DFT results

AlN in P42/mnm by MEAM (force field) (remark: doubtful: it relaxed to a cell whose proportions differ from the given one's by over 8%) -> average volume per atom 10.8 A^3/atom; vs experiment: AlN (P63mc): volume 10.43 Å³/atom (diffraction)
Ni6AuCu2Sn3 in I4/mmm, neutral Sn on the Cu site, 24-atom cell, from the pure elements by r²SCAN -> formation energy 0.92 eV
Ca2AgCu2 (0 1 0) in C2/c, 11.1 Å film by HSEsol -> work function φ 3.14 eV
kesterite Cu2ZnGeTe4, vanadium-for-Cu substitution (site 2 of 2), 1 in 8 by GGA-PBEsol -> energy of substitution 1.04 eV
Y3Zn2Si4 (0 1 0) in C2/m, 8.1 Å film by GGA-PBEsol -> E_surf 1.42 J m-2
AgCu6 in Immm, (110) surface, 10.5 Å film by r²SCAN -> electronic DOS in a window of about ±0.2 eV centered on the Fermi energy 0.317 states/eV per atom
Mn4AlSnC2 (11-20) in P-6m2, 5.9 Å film by HSE (remark: not the ground state) -> net spin moment 1.46 μB/atom
Ba3Bi4O12 in Im-3, neutral native O interstitial, 38-atom cell by HSE -> electronic DOS in a window of about ±0.4 eV centered on the Fermi energy 0.057 states/eV per atom
SrCuP in P-6m2, neutral missing P atom, 24-atom cell by r2SCAN+SOC -> electronic DOS in a window of about ±0.4 eV centered on the Fermi energy 0.312 states/eV per atom
spinel titanium disulfide, Ge-for-Ti substitution, 1 in 16 by r²SCAN -> energy of substitution 4.23 eV
ScHf2B6 in P-31m by HSE -> electronic DOS in a window of about ±0.4 eV centered on the Fermi energy 0.126 states/eV per atom
Sr3Al2SnGe (1 0 0) in Imm2, 6.5 Å film by r2SCAN+D3(BJ)-ATM -> E_surf 0.99 J m-2
Be3HgS4 in P-43m by LMBJ -> effective mass of electrons 0.26 m0
Y3Au7Ga4 in P-1 by r2SCAN+D3(BJ) -> electronic DOS in a window of about ±0.4 eV centered on the Fermi energy 0.445 states/eV per atom
Mg14InBi in P-6m2, Ca-for-Mg substitution (next to 1 Bi, 1 In and 10 Mg), 1 in 42 by AM05 -> electronic DOS in a window of about ±0.4 eV centered on the Fermi energy 0.437 states/eV per atom
Ca2NiAgC in P4/mmm, neutral Ag vacancy, 30-atom cell by LDA -> electronic DOS in a window of about ±0.4 eV centered on the Fermi energy 0.423 states/eV per atom